First-principles data

At the GGA-PBE level, K2NaGaP2 (Ibam) (-1.5% uniaxial strain along [010]) (remark: doubtful) shows a hole conductivity effective mass (directional harmonic mean) of 0.522 m_0.

According to r²SCAN, Mo2WO9 (P-3m1) has a mean atomic volume of 13.6 A^3/atom.

According to PET-OMat-S (machine-learned potential), cubic BaTiO₃ (+1.5% biaxial strain in (110), no Poisson relaxation) has an elastic strain energy of 6.971 meV/atom and a mean in-plane stress (negative in compression) of 5.461 GPa.

According to DFT-LDA, TiNbI₆ (Fm3̄m) (at 1 GPa) has an electronic density of states near the Fermi level (within about 0.2 eV) of 0.734 states/eV per atom and a max. atomic spin moment m_s of 0.239 μ_B.

According to r²SCAN, ordered W₀.₅Mo₀.₅Co₃ (P6̄m2) has an electronic density of states near the Fermi level (within about 0.2 eV) of 0.624 states/eV per atom, a near-E_F spin polarization of 10.69 % and a max. atomic spin moment m_s of 0.931 μ_B.

At the MS2 level, BaSrOS (P4/mmm) shows a calculated energy gap of 2.08 eV.

When LiGaS2 (orthorhombic Pna21) is measured, the band gap is 4.15 eV (single crystal, optical absorption). At the GGA-PBE level, LiGaS2 (R-3m) shows a calculated minimum direct energy gap of 1.603 eV.

At the PBEsol0 level, Al2AsSb (P3m1) (on the lattice of Ga2AsSb) shows a calculated energy gap of 1.61 eV.

At the PET-OMAD-S (machine-learned potential) level, L11 PtCu (R-3m) shows a mean atomic volume of 13.4 A^3/atom.

According to PET-OMat-S (machine-learned potential), HfTaNbZrO₈ (Cmm2) has a mean atomic volume of 12.6 A^3/atom.

At the PBE+rVV10L level, CdHgBe2S4 (P3m1) (+1.5% uniaxial strain along [0001], other dimensions held) shows an elastic strain energy of 2.071 meV/atom and a uniaxial stress (tension positive) of 2.394 GPa.

At the GGA-PBE level, LaYOsMg (F-43m) shows a mean atomic volume of 23.9 A^3/atom.

According to PBE+U, CsK₂CrF₆ (Fm3̄m) has a mean atomic volume of 20.9 A^3/atom.

According to GGA-PBE, InAl2P3 (Pmm2) (-1.2% biaxial strain in the (010) plane) has a unit cell dimension a of 3.943 angstrom, a length of lattice vector b of 12.09 angstrom, a c-axis length of 5.579 angstrom, a ρ_calc of 3.268 g/cm3, a nearest-neighbor distance averaged over all atoms of 2.402 angstrom and a shortest center-to-vertex distance in the Al coordination polyhedron of 2.365 angstrom.

At the RPBE level, TlAlPAs (P3m1) shows a lowest ω_opt(Γ) (< 0 if imaginary) of 53.78 cm-1.

Measurements on ZrO2 (P42/nmc) find a band gap of 5.8 eV (tetragonal). According to HSE06@PBE, tetragonal ZrO₂ has a calculated energy gap of 6.09 eV.

At the SevenNet-0+D3(BJ) (machine-learned potential) level, Hf₂ZrSe₆ (P3̄m1) (under biaxial strain of +0.8% in the (0001) plane) shows a mean atomic volume of 24.4 A^3/atom.

According to DFT-LDA, ZrS₂ (P3̄m1) (under biaxial strain of -1% in the (0001) plane) has an effective mass of electrons of 0.49 m_0.

At the r²SCAN level, Al2PSb (P3m1) (on the lattice of Al2AsSb) shows a lowest ω_opt(Γ) (< 0 if imaginary) of 81.44 cm-1.

At the r²SCAN level, ordered Ta₀.₅Nb₀.₅P (Imm2) shows a bulk modulus of 204 GPa.

According to PBE+D3(BJ), HfPtS4 (P2/m) (-1% biaxial strain in the (100) plane) has a maximum distance from S to its first-shell neighbors of 2.534 angstrom and a (100) out-of-plane strain of 0.865 %.

At the GGA-PBE level, Ge₈S₂Se₃Te₃ (Pmm2) shows a ρ_calc of 5.330 g/cm3, a nearest-neighbor distance averaged over all atoms of 2.629 angstrom, a unit cell dimension a of 4.081 angstrom, a length of lattice vector b of 8.158 angstrom, a c-axis length of 11.84 angstrom and a first-shell ⟨d⟩ at the Ge site of 2.890 angstrom.

According to GGA-PBEsol, HfZr₂WF₁₂ (R3̄m) has a formation energy from the elements of -2.94 eV/atom.

According to GGA-PBE, ordered Sc₀.₅In₀.₅N (R3̄m) (under biaxial strain of +1% in the (0001) plane) (remark: without LO-TO splitting) has an ω_max(Γ) of 582 cm-1.

According to rev-vdW-DF2, Sn₂Mo₂SSe₇ (P3m1) (under biaxial strain of +0.8% in the (112̄0) plane) has an electronic density of states near the Fermi level (within about 0.4 eV) of 0.389 states/eV per atom, an elastic strain energy of 0.677 meV/atom and a mean in-plane stress (negative in compression) of 0.619 GPa.

According to GGA-PBE, Ru₃Si (Fm3̄m) has a ρ_calc of 10.06 g/cm3, a nearest-neighbor distance averaged over all atoms of 2.609 angstrom, a unit cell dimension a of 6.024 angstrom and a mean distance d_avg of the 8 nearest atoms from the Ru site of 2.609 angstrom.

According to GW (G0W0 from PBE), HfGeSi2O8 (Pm) (+3% biaxial strain in the (010) plane) has a calculated minimum direct energy gap of 3.735 eV.

According to GGA-PBE, HfZrSi2O8 (I-4m2) has a formation energy from the elements of -3.13 eV/atom.

At the GGA-PBE level, rutile WO₂ (+2.4% biaxial strain in (001), no Poisson relaxation) shows an elastic strain energy of 28.05 meV/atom and a mean in-plane stress (negative in compression) of 15.91 GPa.

According to PET-MAD-S 1.6 (machine-learned potential), K₂LiVS₄ (Fddd) (under biaxial strain of +1% in the (001) plane) has an elastic strain energy of 0.598 meV/atom and a mean in-plane stress (negative in compression) of 0.365 GPa.

Experiment gives BP (F-43m) a band gap of 2.0 eV (298 K). At the PBE0@PBE level, zinc-blende BP (F-43m) shows a calculated energy gap of 2.60 eV.

According to HSE06@PBE, PbMgS₂ (R3m) (at 6 GPa) has a calculated energy gap of 1.37 eV.